Computed values

* Sn2Ge5Se7 (C2/m), -1% uniaxial strain along [001]: PBEsol d_max from Ge to its first coordination shell 2.920 Å, mean transverse normal strain 0.307 %
* Ba2O6PbSn (I4/m): PBEsol (remark: without LO-TO splitting) highest optical phonon frequency at Γ 663 cm^-1
* La2TiO5 (Pnma), -1% uniaxial strain along [100]: PBE directionally averaged hole effective mass (harmonic mean) 2.487 m_e, E(ε) − E(0) 0.611 meV atom⁻¹, axial stress under uniaxial loading (tensile positive) -1.091 GPa
* Ge2Pb5Si5 (P3m1), under an applied pressure of 8 GPa: LDA theoretical bandgap 0.00 eV
* Li3Bi (P63/mmc): HSE06@PBE theoretical bandgap 0.83 eV [observed: Li3Bi (Fm-3m): band gap = 0.7 eV (thermal gap)]
* InGaAlN3 (P3m1): PET-MAD-S 1.6+D3(BJ) (machine-learned potential) lowest optical-branch frequency at the BZ center (negative for an imaginary mode) 91.41 cm^-1
* La3Si2 (P4/mbm), under an applied pressure of 3 GPa: LDA volume per atom 25.1 Å3/atom
* BaO6SrTi2 (Fm-3m): r²SCAN theoretical Eg^dir 2.221 eV [observed: BaO6SrTi2 (alloy, Pm-3m): smallest direct gap = 3.96 eV (film, optical transmittance)]